Formula  Symmetry  System  Method  Remark  Result  observed
ThAl4C4  P4/n  -  HSE06 hybrid DFT  -  computed band-gap energy 0.7 eV  -
Cs3BiV2O8  P-3m1  (0001) surface  r2SCAN meta-GGA  may be polar  E_surf 0.6 J m⁻²  -
Sr7Al4O12Te  #123  -  r2SCAN meta-GGA  -  cell volume per atom 14 Å³ per atom  -
CsTaSe3  #186  -  r²SCAN+rVV10  -  formation energy from the elements -1.2 eV per atom  -
Sc7IrMo8O32  #1  -  r²SCAN+U  -  G-modulus 94 GPa; elastic modulus 246 GPa  -
Na2Sn(PO4)2  P-3  (01-11) surface  r2SCAN meta-GGA  -  E_surf 0.5 J m⁻²  -
SrPdSi(100) slab  #198  -  r2SCAN meta-GGA  -  E_surf 1.1 J m⁻²  -
Hf2Zr3N4(10-14) slab  #164  -  r2SCAN meta-GGA  -  E_surf 1.8 J m⁻²  -
K2ZnSb(SH)S3  #2  -  HSE06 hybrid DFT  -  computed band-gap energy 3.7 eV  -
ScHfFe3Al  P63mc  -  r2SCAN meta-GGA  -  G-modulus 81 GPa; elastic modulus 198 GPa  -
CaY2HfSe6  #12  -  G₀W₀@r²SCAN (with r²SCAN's spin-orbit coupling added)  -  computed G0W0+SOC direct band gap 3.09 eV; computed G₀W₀+SOC gap difference E_g(direct) − E_g(fundamental) 0.61 eV  -
LiSr2Zn2GaN4  #11  -  r2SCAN meta-GGA  -  net spin moment 0.0 Bohr magnetons per atom  -
NaLiCdSiSe4(010) slab  #7  against: water  band alignment (HSE06, as a correction to r²SCAN+rVV10)  -  band-edge margin for hydrogen production at pH 7 with the HSE06 hybrid functional 1.28 eV; band-edge overpotential for oxygen evolution χ(O₂) at pH 7 (HSE06) 0.28 eV; minimum HSE06 band-edge margin of the lowest-energy surface for straddling the water redox potentials at neutral pH 0.28 eV  -
BaYO2(0001) slab  #166  -  r²SCAN+rVV10  -  E_surf 0.8 J m⁻²  -
CoSbS  #29  -  r²SCAN+rVV10  -  formation energy from the elements -0.4 eV per atom  -
Mn5SiB2  #140  -  r2SCAN meta-GGA  -  highest magnetic moment on any atom 2.39 Bohr magnetons; μ_0M_s 1.39 T; unsigned degree of spin polarisation at E_F 44 %; energy advantage of parallel spin alignment over the best alternative arrangement 56 meV per magnetic atom  saturation moment per atom = 0.7662 μB (polycrystal, 5 K, SQUID magnetometry)
ScWN3  #161  -  HSE06 hybrid DFT  -  computed direct gap E_g^dir 2.57 eV; computed E_gap with SO coupling 2.39 eV; mass density 7.84 g/cm³; energy relative to the most stable decomposition products 106 meV per atom  -
CuCd2(BF4)2F6  #2  -  HSEsol  -  computed band-gap energy 2.0 eV  -
LuRhO3  R-3  -  HSE06 hybrid DFT  -  computed direct gap E_g^dir 3.55 eV  LuRhO3 (Pnma): band gap = 2.2 eV
PbBiCuO2Se  P4/nmm  -  r²SCAN+rVV10  -  cell volume per atom 18 Å³ per atom  -
HgTiO3  #161  -  r2SCAN meta-GGA  no self-trapped carrier was found  self-trapping energy of the electron polaron 0.00 eV  -
KScSe2  #166  -  HSE06 hybrid DFT  -  cell volume per atom 26 Å³ per atom  -
Rb2CuAs  Cmcm  -  r2SCAN meta-GGA  -  ε_∞ (r2SCAN) 5.75  -
Be2Si2As3P  #5  -  a search for surface states (r²SCAN)  may differ on a face or cut of like energy  computed band gap of the surface at the semilocal level 0.59 eV  -